{"formula": "orthorhombic silicon monoselenide", "sg": "Pnma, no. 62", "xc": "r2SCAN+D4", "shear elastic modulus [GPa]": 18, "modulus of elasticity in tension [GPa]": 44}
{"formula": "monoclinic CsNbOBr₄", "sg": "C2, no. 5", "xc": "HSEsol", "magnetic moment [μ_B/atom]": 0.0}
{"formula": "defect chalcopyrite manganese gallium selenide", "xc": "r²SCAN", "volume [Å3/atom]": 25, "experiment": "volume = 24.76 Å³/atom (diffraction)"}
{"formula": "wurtzite-derived Zn₂PN₃", "xc": "r²SCAN", "shear elastic modulus [GPa]": 105, "modulus of elasticity in tension [GPa]": 266}
{"formula": "β-TaON", "sg": "P21/c", "xc": "r2SCAN+rVV10 with independent particles and HSE06's gap, at long wavelengths", "zero-frequency birefringence at the independent-particle level": 0.200, "zero-frequency IPA refractive index n(0)": 2.68}
{"formula": "tetragonal AsI₇", "sg": "P4̄2₁m, no. 113", "xc": "DD-RSH-CAM with spin-orbit coupling", "calculated band gap E_g [eV]": 1.6}
{"formula": "orthorhombic Cu₂SiS₃", "sg": "Cmc2₁, no. 36", "xc": "AMSET without the carriers' screening of phonons (r2SCAN's bands fitted to HSE06's, with spin-orbit coupling)", "polar optical phonon (POP) fraction of intrinsic hole scattering at 600 K [%]": 95, "thermoelectric power factor (PF) anisotropy ratio, best/worst axis, with hole doping optimized for the best axis (AMSET, T = 600 K)": 3.4, "(S²σ)_max for hole doping along the highest-PF axis (AMSET, T = 600 K) [μW/(cm K²)]": 21.7, "AMSET electrical conductivity at 600 K for a hole concentration of 10¹⁹ cm⁻³ [S/cm]": 36, "AMSET-calculated mobility at 600 K for a hole concentration of 10¹⁹ cm⁻³ [cm² V⁻¹ s⁻¹]": 22}
{"formula": "MoSi2-type Ti2Pd", "sg": "I4/mmm", "xc": "r2SCAN+rVV10", "formation energy per atom [eV/atom]": -0.5}
{"formula": "Cd3BeS4", "sg": "I-42m", "xc": "HSE06", "a-axis lattice thermal conductivity at 300 K (BTE, HSE06) [W/m·K]": 7.64, "lattice thermal conductivity along the b axis at 300 K from the Boltzmann transport equation with HSE06 [W/m·K]": 7.64, "lattice thermal conductivity along the c axis at 300 K (BTE, HSE06) [W/m·K]": 7.02, "thermal-conductivity-weighted median phonon mean free path at 300 K from HSE06 BTE calculations [nm]": 170.6, "directionally averaged lattice thermal conductivity κ_L of the isotopically pure crystal at 300 K from the HSE06 phonon BTE [W/m·K]": 7.66, "4-phonon scattering normalised by total scattering for heat-transporting modes at 300 K (phonon Boltzmann equation, HSE06 hybrid DFT) [%]": 12.3}
{"formula": "MgAl2Te4", "sg": "I-4", "case": "(102) surface", "xc": "r2SCAN+rVV10", "surface energy γ [J/m²]": 0.6}
{"formula": "monoclinic RbZn(SO₄)Cl", "sg": "P2₁/c, no. 14", "xc": "r²SCAN", "crystal density [g/cc]": 3.21, "ΔE vs. competing phases [meV atom⁻¹]": -23, "cohesive energy of the solid [eV/atom]": 4.01}
{"formula": "monoclinic Ba₃CaPd", "sg": "Cm, no. 8", "case": "gap: HSE06", "xc": "Meep, on r2SCAN", "mask's best-focus shift between two pitches [nm]": 18.9, "contrast of the reticle's dense line/space pattern [%]": 96.3}
{"formula": "tetragonal Fe₄CoGe", "sg": "P4/mmm, no. 123", "xc": "GGA-PBEsol", "shear elastic modulus [GPa]": 100, "modulus of elasticity in tension [GPa]": 259}
{"formula": "cubic Tm₆Cu₁₆Al₇(331) surface", "sg": "Fm3̄m, no. 225", "xc": "r²SCAN", "surface energy γ [J/m²]": 1.7}
{"formula": "tetragonal AgCuCdSiS₄", "sg": "I4̄, no. 82", "xc": "r²SCAN", "volume [Å3/atom]": 21}
{"formula": "monoclinic Na₄Ni₃Sb₂O₁₀", "sg": "C2/m, no. 12", "xc": "r2SCAN+U", "magnetic moment [μ_B/atom]": 0.0}
{"formula": "orthorhombic SrPtIn(210) surface", "sg": "Pnma, no. 62", "xc": "r2SCAN+rVV10", "work function φ [eV]": 3.3}
{"formula": "cubic Pt₂ZrSn", "sg": "Fm3̄m, no. 225", "xc": "r²SCAN", "volume [Å3/atom]": 18}
{"formula": "monoclinic sodium zinc orthosilicate", "sg": "Pc, no. 7", "xc": "r2SCANh", "formation energy per atom [eV/atom]": -2.4}
{"formula": "hexagonal dicobalt germanide", "xc": "r²SCAN", "crystal density [g/cc]": 9.17, "ΔE vs. competing phases [meV atom⁻¹]": 143, "cohesive energy of the solid [eV/atom]": 4.35, "DOS at the Fermi level [per eV per atom]": 0.61, "experiment": "density = 8.91 g/cm³ (hexagonal)"}
{"formula": "trigonal disilicon tritelluride(0001) surface", "sg": "P3̄1m, no. 162", "xc": "r2SCAN+rVV10", "work function φ [eV]": 4.7}
{"formula": "monoclinic Rb₃CuO₂(001) surface", "sg": "P2₁/c, no. 14", "xc": "r²SCAN", "surface energy γ [J/m²]": 0.3}
{"formula": "monoclinic Zn₅In₂S₈(001) surface", "sg": "P2, no. 3", "xc": "r²SCAN", "surface energy γ [J/m²]": 0.6}
{"formula": "monoclinic Pr₂NiZrO₆", "sg": "P2₁/c, no. 14", "xc": "Boltzmann equation in r2SCAN+U", "relative contribution of phonon coherences to the lattice thermal conductivity at 300 K (BTE, r2SCAN+U) [%]": 10.00, "mean relative phonon linewidth at 300 K (r2SCAN+U) [%]": 2.6}